Simulation summary

Calculations on BGaSb2 (P-6m2) with rVV10 yield an average volume per atom of 28.7 Å³/atom.
Calculations on CoFe2Mn (Pmmm) with MACE-MPA-0 (machine-learned potential) yield an average volume per atom of 11.6 Å³/atom.
With DFT-PBEsol, we obtain for Pb2SSe2Sn (Immm) an average volume per atom of 26.8 Å³/atom.
With PET-OMAD-S (machine-learned potential), we obtain for SiGe (P3m1) an average volume per atom of 21.3 Å³/atom.
Calculations on trigonal tellurium (P3221) (-0.8% (0001) biaxial strain) with r2SCAN+D3(BJ) yield an average volume per atom of 33.8 Å³/atom. In experiments on unstrained Te (P3121), the volume is 34.00 Å³/atom (diffraction).
With DFT-r2SCAN, we obtain for CsZnF3 (Pm-3m) an average volume per atom of 15.0 Å³/atom.
Calculations on raspite (lead tungstate) (+1% uniaxial strain parallel to [100]) with DFT-PBE yield an average volume per atom of 15.9 Å³/atom. As measured, unstrained PbWO4 (P21/c) has a volume of 14.89 Å³/atom (diffraction).
With PET-OMat-S (machine-learned potential), we obtain for lanthanum oxyselenide (P-3m1) (+1% uniaxial strain parallel to [0001]) an average volume per atom of 21.0 Å³/atom. As measured, unstrained La2O2Se (P-3m1) has a volume of 20.44 Å³/atom (diffraction).
With DFT-r2SCAN, we obtain for tungsten carbide (P63mc) an average volume per atom of 12.5 Å³/atom. Measurements on WC (P-6m2) find a volume of 10.32 Å³/atom (diffraction).
Calculations on SrNb2C2 (P2/m) (+1% biaxial strain in the (010) plane) with SevenNet-l3i5 (machine-learned potential) yield an average volume per atom of 18.2 Å³/atom.
With DFT-r2SCAN, we obtain for N4Sc3Zr (Pm-3m) an average volume per atom of 11.5 Å³/atom.
With DFT (LDA), we obtain for HfMoN2 (P-6m2) an average volume per atom of 10.3 Å³/atom.
With vdW-DF-C09, we obtain for Cu2AgIn (F-43m) an average volume per atom of 15.2 Å³/atom.
With DFT-PBE, we obtain for GeSiO4 (C2) (-1.2% uniaxial strain along [100]) an average volume per atom of 16.2 Å³/atom.
Calculations on RuO2 (P42/mnm) with DFT-PBE yield an average volume per atom of 10.7 Å³/atom. As measured, RuO2 (P42/mnm) has a volume of 10.45 Å³/atom (diffraction).
With DFT-PBEsol, we obtain for Co3Fe3Ni4Pd2 (Cm) (+1.2% uniaxial strain parallel to [100]) an average volume per atom of 11.4 Å³/atom.